Q: What does PBEsol+SOC give for Sb_S in orthorhombic ordered MgS0.25Te0.75 in Pmn21, #31 (1 in 4)?
A: The net spin magnetization integrated over the cell is 0.907 μB, the highest spin moment of any atom is 0.210 μB and the largest magnitude of the atomic orbital moment μL is 0.071 μB.

Task: estimate the PBEsol result for a (10-10)-oriented rhombohedral Ca1 Sc1 Se2 surface in R-3m, #166 (3.4 Å film).
Answer: specific surface energy 1.00 J m⁻²

Task: estimate the r2SCAN+SOC result for Al_Cu in tetragonal Ba2 Cu1 O4 Zn1 in P4/mmm, #123 (1 in 4).
Answer: electronic DOS in a window of about ±0.4 eV centered on the Fermi energy 0.140 states/eV per atom

Task: estimate the r2SCAN result for neutral Ti_Zr in tetragonal ordered Zr0.5Ti0.5N in I41/amd, #141 (32-atom cell).
Answer: electronic DOS in a window of about ±0.4 eV centered on the Fermi energy 0.430 states/eV per atom

Q: What does r2SCAN give for trigonal ordered PtSe1.5Te0.5 in P3m1, #156?
A: The electronic DOS in a window of about ±0.4 eV centered on the Fermi energy is 0.282 states/eV per atom.

Q: What does PBEsol give for a (100)-oriented tetragonal Fe2 Np1 Si2 surface in I4/mmm, #139 (7.8 Å film) (remark: doubtful)?
A: The average nearest-neighbor distance is 2.334 Å, the slab thickness d between the centres of the outermost atoms is 6.229 Å and the minimum distance between any two atoms is 2.196 Å.

Q: What does PET-OMat-S (machine-learned potential) give for monoclinic Bi1 Se5 Y6 in C2/m, #12?
A: The mean atomic volume is 25.3 Å^3/atom.

Q: What does PET-OMAD-S+D3(BJ) (machine-learned potential) give for Ag3AuSn2S4Te2 in P1?
A: The incompressibility is 35 GPa.

Q: What does HSE06+D3(BJ) give for Mg_Cu (site 1 of 2) in orthorhombic Cu2 O4 Sn1 Zn1 in Pmm2, #25 (1 in 8)?
A: The net spin magnetization integrated over the cell is 3 μB and the highest spin moment of any atom is 0.724 μB.

Q: What does r2SCAN give for monoclinic In1 La1 Se3 Zn1 in P21/m, #11?
A: The θD from elastic constants is 181.6 K.

Q: What does HSE06 give for SrCaZnP2 in Cmc21?
A: The computed Eg is 1.62 eV.

Q: What does r2SCAN+rVV10 give for Hg substituting for Al (site 6 of 6) in Al8P7As in Amm2 (1 in 16)?
A: The computed widest DOS gap near the Fermi level EF is 1.508 eV and the computed gap between the highest occupied and lowest unoccupied levels is 0.000 eV.

Q: What does PET-OMAD-S (machine-learned potential) give for the (10-10) surface of Ti10Sn7 in P-31m (14.1 Å film)?
A: The specific surface energy is 1.57 J m⁻².

Task: estimate the HSE06 result for neutral Sr_Tl (site 2 of 2) in rhombohedral Cl6 Sn1 Sr1 Tl2 in R3, #146 (30-atom cell, from the pure elements).
Answer: formation energy -2.70 eV

Q: What does rev-vdW-DF2 give for a neutral Pt interstitial in Sr6RhPt in P-31c (32-atom cell, from the pure elements) (remark: doubtful: it includes the strain energy of another functional's geometry)?
A: The formation energy is -1.38 eV.

Task: estimate the r2SCAN result for tetragonal Co3 Fe4 Pd1 in I41/amd, #141 (remark: without LO-TO splitting).
Answer: highest optical phonon frequency at Γ 289 cm⁻¹

Q: What does GAM give for a (10-11)-oriented hexagonal Hg2 Yb1 surface in P6/mmm, #191 (10.6 Å film) (remark: doubtful: it includes the strain energy of another functional's geometry)?
A: The specific surface energy is 0.35 J m⁻².

Q: What does r2SCAN give for neutral Al_Pt in tetragonal Al3 Ni1 Pt1 Rh1 in P4mm, #99 (24-atom cell) (remark: doubtful: the result may have an error that comes from the set-up or the analysis)?
A: The average outward displacement of the defect's nearest neighbors is 0.016 Å.

Task: estimate the SevenNet-0 (machine-learned potential) result for AgSbH6 in Fm-3m.
Answer: incompressibility 107 GPa

Task: estimate the PBEsol result for Sn_Al in zincblende aluminum arsenide (25% Sn) (remark: doubtful).
Answer: net spin magnetization integrated over the cell 0.118 μB and highest spin moment of any atom 0.021 μB

Task: estimate the PET-MAD-S 1.6 (machine-learned potential) result for hexagonal Cu2 Nb1 in P6/mmm, #191 (remark: without LO-TO splitting).
Answer: highest optical phonon frequency at Γ 252 cm⁻¹

Q: What does HISS give for a (110)-oriented half-Heusler MgPdSb surface (15.5 Å film) (remark: doubtful)?
A: The electronic DOS in a window of about ±0.2 eV centered on the Fermi energy is 0.338 states/eV per atom.

Measurements on InNbO4 (P2/c) find a volume of 11.96 Å³/atom (diffraction).
Q: What does PBEsol give for monoclinic indium niobate in P2/c, #13?
A: The mean atomic volume is 12.1 Å^3/atom.

Q: What does r2SCAN give for tetragonal Al1 Nb2 Ta1 in P4/mmm, #123?
A: The mean atomic volume is 17.4 Å^3/atom.